formula & space group & case & method & remark & result & experimental value \\
\hline
Cd4ZnTe5 & Cm & - & GGA-PBEsol & - & calculated minimum direct band gap 0.709 eV & Cd4ZnTe5 (alloy, F-43m): band gap = 1.57 eV (300 K, optical transmission cut-on) \\
AlLuMgO$_{4}$ & No. 160 & (11-20) face, 8.4 Å thick & HISS & - & calculated minimum direct band gap 5.625 eV & - \\
AgHS & No. 39 & - & HSE06+D3 & - & calculated minimum direct band gap 3.600 eV & - \\
Br$_{2}$CsFSn & No. 11 & (010) face, 8.7 Å thick & HSE06 & doubtful: the cells may differ in a second way, such as a distortion that only some of them made, so their differences needn't come from the stated change & calculated minimum direct band gap 4.045 eV & - \\
MgI2 & P3m1 & sheet, 2 layers & HSEsol & - & calculated minimum direct band gap 4.862 eV; orientationally averaged effective hole mass (harmonic average) 0.656 m0 & - \\
CuC$_{4}$NH$_{3}$I & No. 2 & ultrathin sheet, 2 layers thick & HSE06+D3 & - & calculated minimum direct band gap 1.895 eV & bulk CuC4NH3I (P-1): optical gap = 2.28 eV (powder, diffuse reflectance) \\
diphosphorus trisulfide & No. 31 & ultrathin sheet, 2 layers thick & HSE06+D3 & - & calculated minimum direct band gap 3.561 eV & - \\
LaBiO2Se & P21/m & - & HSEsol+SOC & - & calculated minimum direct band gap 2.769 eV & - \\
GeNaP & No. 186 & (11-20) face, 7.2 Å thick & HSE06 & - & calculated minimum direct band gap 1.176 eV & - \\
ScAgTe2 & P-3m1 & (11-20) surface, 10.4 Å film & GGA-PBEsol & - & calculated minimum direct band gap 0.649 eV & - \\
Al5NP3As & Imm2 & - & HSE06 & - & calculated minimum direct band gap 1.897 eV & - \\
rubidium hexabromotellurate & No. 87 & (101) face, 12.4 Å thick & TASK & - & calculated minimum direct band gap 3.107 eV & - \\
Ag$_{2}$SnTe$_{3}$ & No. 43 & (010) face, 6.8 Å thick & HISS & doubtful: the gap is so narrow that the bands may be crossed or inverted & calculated minimum direct band gap 0.787 eV & - \\
Mo$_{2}$SeTe$_{3}$ & No. 10 & - & HSE06 & - & calculated minimum direct band gap 1.316 eV; orientationally averaged effective hole mass (harmonic average) 1.745 m0 & - \\
B$_{2}$C$_{2}$Sr & No. 140 & (101) face, 8.9 Å thick & HSE06 & - & calculated minimum direct band gap 1.091 eV & - \\
ZnGeO3 & Pnma & (001) surface, 10.0 Å film & SCAN+rVV10 & - & calculated minimum direct band gap 2.051 eV & - \\
NiO2 & R-3m & sheet, 4 layers & HSE12 & - & calculated minimum direct band gap 3.323 eV & - \\
AsAuTe & No. 29 & ultrathin sheet, 2 layers thick & HISS & - & calculated minimum direct band gap 1.169 eV & - \\
LiSnBr3 & R3c & (11-20) surface, 10.8 Å film & HISS & - & calculated minimum direct band gap 3.782 eV & - \\
Hg$_{3}$SeTe$_{4}$Zn$_{2}$ & No. 44 & (010) face, 6.6 Å thick & r²SCAN & - & calculated minimum direct band gap 1.136 eV & - \\
Br$_{4}$Cs$_{2}$Mg & No. 139 & (100) face, 5.4 Å thick & r²SCAN & - & calculated minimum direct band gap 4.840 eV & - \\
theta-aluminum oxide & - & (100) face, 22.9 Å thick & HSE06@PBE & - & calculated minimum direct band gap 6.495 eV & bulk Al2O3 (hR10, R-3c): band gap = 8.7 eV (ceramic, >99% purity) \\
InSiTe$_{3}$ & No. 162 & - & evGW0@r2SCAN & - & calculated minimum direct band gap 1.391 eV & - \\
indium(III) phosphate & No. 82 & (100) face, 5.2 Å thick & BEEF-vdW & - & calculated minimum direct band gap 3.231 eV & - \\
Zr2Sn2S7Se & Pm & - & HSE06+D3 & - & calculated minimum direct band gap 0.947 eV & - \\
As$_{4}$BGa$_{4}$Sb & No. 160 & (11-20) face, 7.9 Å thick & HISS & - & calculated minimum direct band gap 1.997 eV & - \\
HgMgO$_{2}$ & No. 15 & (001) face, 5.3 Å thick & r²SCAN & - & calculated minimum direct band gap 3.041 eV & - \\
Hg$_{3}$Se$_{4}$Sn & No. 31 & (010) face, 15.0 Å thick & HISS+SOC & - & calculated minimum direct band gap 1.625 eV & - \\
KRhSe2 & P-3m1 & (10-10) surface, 9.9 Å film & r2SCAN+rVV10 & - & calculated minimum direct band gap 0.446 eV & - \\
calcium hydride iodide & No. 129 & ultrathin sheet, 1-layer-thick film & HSE06+D3 & - & calculated minimum direct band gap 5.131 eV & - \\
B$_{2}$NP & No. 31 & (100) face, 4.3 Å thick & HISS & - & calculated minimum direct band gap 2.176 eV & - \\
CaS$_{2}$Sn & No. 129 & - & HSE06 & - & calculated minimum direct band gap 0.860 eV & - \\